First-principles data

We ran PBEsol+SOC on HfFeAs (P-62m) (using the NbFeAs cell parameters) and found that its N(E) within ~0.2 eV of E_F is 0.705 states/eV per atom.
When BaVAsO6 (P-31m) is calculated with MS0, the harmonic mean of the directional hole effective masses is 1.490 m₀ and the ΔE relative to the P312 configuration is -17.91 meV per atom.
When Mn3Rh (Pm-3m) is measured, the ordered moment is 3.6 μB (for Mn, 77 K, neutron powder diffraction). When Mn3Rh (P-4m2) is calculated with r2SCAN, the N(E) within ~0.4 eV of E_F is 0.589 states/eV per atom and the highest spin moment of any atom is 3.866 μB.
We ran AM05 on Zr2Pt6B (Fm-3m) and found that its cell volume per atom is 15 Å³/atom.
When ordered TaGa0.75Al0.25 (Pmm2) is calculated with PET-OMat-S (machine-learned potential) (remark: without LO-TO splitting), the ω_max(Γ) is 417 cm-1.
Experiment gives Pb0.5Sr0.5TiO3 (alloy) a refractive index of 2.27 (film, at 532 nm). We ran G0W0+BSE on PbSrTi2O6 (I-42m) (4 GPa) and found that its refractive index at 589 nm including excitonic effects is 2.577.
We ran r2SCAN on Cd3ZnS3Te (P3m1) (-1% uniaxial strain along [11-20]) (remark: doubtful: the gap is so narrow that the bands may be crossed or inverted) and found that its calculated E_g (direct) is 0.114 eV.
We ran r2SCAN+D3(BJ) on C5H3ClN2O2 (P1) (at 8 GPa) (remark: without LO-TO splitting) and found that its ω_max(Γ) is 3290 cm-1.
We ran r2SCAN+D3(BJ) on SbTeSe4 (C2/c) (biaxial ε_∥ = +0.75%, (001) plane) and found that its cell parameter a is 13.53 Å, its lattice parameter b is 7.833 Å, its unit-cell parameter c is 12.47 Å, its theoretical density is 5.778 g/cc, its average nearest-neighbor distance is 2.795 Å and its smallest first-neighbour distance of tellurium is 2.795 Å.
We ran vdW-DF-cx on ordered CdSe0.5Te0.5 (P4/nmm) and found that its N(E) within ~0.2 eV of E_F is 0.338 states/eV per atom.
We ran rSCAN on CoNiCu (P3m1) and found that its net spin moment is 0.8 Bohr magnetons per atom.
We ran AM05 on TiMnFe4 (F-43m) and found that its N(E) within ~0.2 eV of E_F is 0.859 states/eV per atom, its spin polarization ratio near the Fermi energy is 17.75 % and its highest spin moment of any atom is 3.176 μB.
When C6H8As2 (P21/c) (2 GPa) is calculated with HISS+SOC, the calculated E_g (direct) is 1.890 eV and the harmonic mean of the directional hole effective masses is 0.431 m₀.
Measurements on MoS2 (P63/mmc) find an electron mass of 0.85 m_e (approximate, electron-doped surface layer, density of order 1e13 cm-2, ARPES). When 3R-MoS2 (R3m) ([11-20]–[0001] shear strain: +2.25%) is calculated with HSE06+D3 (remark: doubtful), the electron effective mass m* is 0.60 m₀.
When YBiS (P4/nmm) is calculated with PBEsol, the transverse acoustic velocity v_T in polycrystalline form is 2.210 km s⁻¹ and the Debye temperature (elastic) is 251.8 K.
When Fe6Co2Pt3Ni (Amm2) (biaxial ε_∥ = +0.75%, (100) plane) is calculated with PBEsol, the maximum first-shell Fe–neighbour separation r_max is 2.879 Å and the out-of-plane strain ε_⊥ for the (100) orientation is -0.996 %.
We ran HSE06 on wolframite-type GaTaO4 (P2/c) (+3% biaxial strain in the (001) plane) and found that its maximum first-shell Ga–neighbour separation r_max is 2.151 Å and its out-of-plane strain ε_⊥ for the (001) orientation is -2.342 %.
We ran LAK on HfWO5 (C2/m) (Cm atomic arrangement with 71% mixed pairs) (remark: doubtful: it includes the strain energy of another functional's geometry) and found that its ΔE relative to the Pm configuration is -46.90 meV per atom.
We ran optB88-vdW+U on Mg2LaSmCu4 (P-6m2) (uniaxial strain ε = +0.5% along [0001]) and found that its N(E) within ~0.2 eV of E_F is 1.352 states/eV per atom, its spin polarization ratio near the Fermi energy is 56.19 % and its highest spin moment of any atom is 5.432 μB.
When Ce2AgAuSn2 (P3m1) (using the Ce2AgAuGe2 cell parameters) is calculated with PBEsol+SOC, the N(E) within ~0.2 eV of E_F is 2.725 states/eV per atom, the highest spin moment of any atom is 0.663 μB and the maximum on-site orbital magnetic moment (absolute value) is 0.604 μB.
We ran r2SCAN on V2Co3Ni3 (Pmmm) (remark: doubtful) and found that its N(E) within ~0.2 eV of E_F is 0.591 states/eV per atom, its spin polarization ratio near the Fermi energy is -88.45 % and its highest spin moment of any atom is 1.185 μB.
We ran r2SCAN on NpRh2Ge2 (I4/mmm) (uniaxial strain ε = +4.5% along [001]) and found that its cell volume per atom is 18 Å³/atom.
When InAs (P63mc) (using the InSb cell parameters) is calculated with PBEsol, the lowest q = 0 optical phonon frequency ν_opt (minus sign if imaginary) is 46.31 cm-1.
When La2NiZrO6 (R-3) is calculated with PBEsol (remark: not the ground state; doubtful), the electron effective mass m* is 1.24 m₀.